First-principles data

rhombohedral La₄Ti₃O₁₂ (R3̄) by PBE => unit-cell parameter a 5.597 Å, c-axis lattice parameter 26.38 Å, ρ_calc 6.203 g/cc, mean nearest-neighbour (NN) spacing 2.029 Å; vs observed: a = 5.551, c = 26.178 Å (12R)
monoclinic Sc₂InGaSiO₈ (Cm) by r²SCAN (remark: doubtful) => hole effective mass (harmonic mean over directions) 3.083 m0
tetragonal SrCo₂P₂ (I4/mmm), -0.8% uniaxial strain along [001] by PBE => magnetization M 0.14 μB per atom
tetragonal Si₂CGe (I4̄2d) by GFN1-xTB (tight binding) => mean atomic volume 16.1 A^3/atom
Cd4Hg2SeS5 (P3m1), +4.5% biaxial strain in the (11-20) plane by HSEsol (remark: doubtful: it includes the strain energy of another functional's geometry) => strain energy per atom 33.75 meV atom⁻¹
monoclinic In₂GaAlS₆ (Cm) by GW (G0W0 from PBE) => calculated direct band gap 2.502 eV
titanium mononitride (TiN) by PBEsol => density of electronic states g(E) within roughly 0.2 eV on either side of the Fermi level 0.401 states/eV per atom, Fermi-surface average of vF 7.365 10⁵ m/s, Voigt–Reuss–Hill shear modulus 201.7 GPa, VRH Young's modulus 494.9 GPa, elastic constant C11 644.0 GPa, elastic constant C12 131.2 GPa; vs observed: shear modulus 173 GPa (Brillouin scattering), Young's modulus 450 GPa (298 K), C11 631 GPa (cubic), C12 165 GPa (cubic)
trigonal ScBN₂ (P3m1) by PBEsol => ε(0) 35.9
rhombohedral MnRu₄ (R3̄m) by LDA (remark: doubtful: it includes the strain energy of another functional's geometry) => heat of formation 0.13 eV/atom
hexagonal Co₂Sn (P6₃/mmc), at 6 GPa by r²SCAN => density of electronic states g(E) within roughly 0.2 eV on either side of the Fermi level 0.991 states/eV per atom, degree of spin polarisation around EF -58.08 %, largest atomic spin magnetic moment 1.536 Bohr magnetons
monoclinic MnFe₂Ni₃ (C2/m) by MEAM (force field) (remark: without LO-TO splitting) => highest-frequency Γ mode without LO–TO splitting 271 1/cm
monoclinic PdNiGeSi (Pm) by SevenNet-0 (machine-learned potential) (remark: without LO-TO splitting) => highest-frequency Γ mode without LO–TO splitting 341 1/cm
tetragonal CoPd₃ (P4/mmm), at 16 GPa by EAM (force field) => mean atomic volume 13.0 A^3/atom
monoclinic Ba₂LaNbO₆ (C2/m) by AM05 (remark: doubtful) => hole effective mass (harmonic mean over directions) 1.686 m0
hexagonal MoWS₄ (P6̄m2) by PBE => calculated band gap 0.81 eV; vs observed: MoWS4 (alloy, P63/mmc): band gap 1.4 eV (photoluminescence at ambient conditions)
TiSeTe, two-dimensional crystal by PBE => ionization energy 5.31 eV
beta-yttrium pyrosilicate (C2/m), -0.75% biaxial strain in the (100) plane by HSE06@PBE => calculated direct band gap 6.689 eV
monoclinic PbZn₂N₂ (P2/m) by PET-OMat-S (machine-learned potential) (remark: without LO-TO splitting) => highest-frequency Γ mode without LO–TO splitting 631 1/cm
orthorhombic TaNb₃C₄ (Pmmm), on the lattice of TaNb3N4 by PBEsol => density of electronic states g(E) within roughly 0.2 eV on either side of the Fermi level 0.323 states/eV per atom
monoclinic Sr₂Mg₂NiF₁₀ (C2/m) by PBE+U => heat of formation -3.66 eV/atom
trigonal HfWC (P3m1) by PBEsol => unit-cell parameter a 3.093 Å, c-axis lattice parameter 4.989 Å, ρ_calc 15.04 g/cc, mean nearest-neighbour (NN) spacing 2.171 Å
tetragonal Bi₂RuAlO₆ (P4/mmm) by SevenNet-l3i5 (machine-learned potential) (remark: without LO-TO splitting) => highest-frequency Γ mode without LO–TO splitting 772 1/cm
rhombohedral CsKBr₂ (R3̄m), at 2 GPa by PBE => compression modulus 21 GPa
Zn3InAlO6 (R3m), -1% biaxial strain in the (0001) plane by PBE => unit-cell parameter a 3.262 Å, c-axis lattice parameter 42.24 Å, ρ_calc 5.554 g/cc, mean nearest-neighbour (NN) spacing 1.975 Å, shortest O–neighbor distance in the first coordination shell 1.883 Å, longest O bond length in the first coordination shell 2.197 Å